Q: What does r2SCAN0 give for Gd2CuO4 (gadolinium cuprate) in I4/mmm, No. 139?
A: The atomic volume is 12.7 A^3/atom.
Experimentally, it has a volume of 12.85 Å³/atom (diffraction).

Q: What does PBE0 give for CaGa2O4 (calcium gallate) in Pna21, No. 33 (remark: of the electrons alone, at long wavelengths)?
A: The n is 1.76 and the Δn is 0.0397.
Measurements on CaGa2O4 (phase not stated) find a refractive index of 1.778 (at 589 nm, greatest principal value).

Task: estimate the DFT (PBEsol) result for Ni2NbAl in Fm-3m, No. 225.
Answer: atomic volume 13.0 A^3/atom

Task: estimate the optB88-vdW result for CuInTe2 (copper indium telluride) in I-42d, No. 122.
Answer: atomic volume 31.2 A^3/atom
When CuInTe2 (I-42d) is measured, the volume is 29.33 Å³/atom (diffraction).

Q: What does MS2 give for ICl (iodine chloride) in P21/c, No. 14 (remark: it relaxed far from the starting structure)?
A: The formation energy is -0.21 eV atom⁻¹.
Experiment gives it a formation enthalpy of -8.44 kcal/mol (α, 298 K).

Q: What does DFT-LDA give for rock-salt lead(II) selenide in Fm-3m, No. 225?
A: The bulk modulus B is 58 GPa.
When it is measured, the bulk modulus is 47.7 GPa (cubic, from elastic constants).

Task: estimate the r2SCAN0 result for CoP2 (cobalt diphosphide) in P21/c, No. 14.
Answer: lattice constant a 5.492 Å, unit-cell parameter b 5.505 Å, c-axis lattice parameter 5.546 Å and beta 115.69 °
Experimentally, CoP2 (P21/c) has a = 5.55, b = 5.54, c = 5.61 Å (powder, on the paper's own axes).

Q: What does r2SCAN meta-GGA give for SrB4O7 (strontium tetraborate) in Pmn21, No. 31?
A: The atomic volume is 8.4 A^3/atom.
As measured, it has a volume of 8.42 Å³/atom (diffraction).